crystal	space group	method	result	measured
Ba₂BiFeS₅	Pnma, No. 62	RPBE	lattice constant a 12.470 Å; lattice constant b 9.007 Å; lattice constant c 9.318 Å	a = 12.121, b = 8.913, c = 8.837 Å (293 K, diffraction, on the paper's own axes)
Cu2SnS3	Cc	optB88-vdW	energy of formation -0.39 eV per atom	formation enthalpy = -264 kJ/mol, or -0.456 eV per atom (from its formation enthalpy from sulphides)